formula; space group; system; experiment; theory; average volume per atom [Å³ per atom]
Ca4Cu3AuGa2; Cm; -; -; GGA-PBEsol; 21
trigonal InSnO3; P-31m, No. 162; -; -; rVV10; 18
cubic Li4HF3; Pm-3m, No. 221; -; -; TM; 8
tetragonal TiPdAu; I4mm, No. 107; (110) biaxial strain, ε = -1%; -; GGA-PBEsol; 15
trigonal TiNbGeC; P-3m1, No. 164; -; -; HSE; 14
gamma-CsSnBr3; -; -; -; r²SCAN; 37
hexagonal antiperovskite Ba3NSb; -; -; -; HISS; 33
antiperovskite La3InC; -; -; -; OFR2; 28
orthorhombic GeV3C3Sn; Amm2, No. 38; -; -; r²SCAN; 15
B19 MoIr; Pmma, No. 51; -; volume = 14.64 Å³/atom (diffraction); LDA; 14
rhombohedral BeHgCd2S4; R3m, No. 160; -; -; LDA; 22
tetragonal CaRu2GeP; I4mm, No. 107; -; -; GGA-PBEsol; 17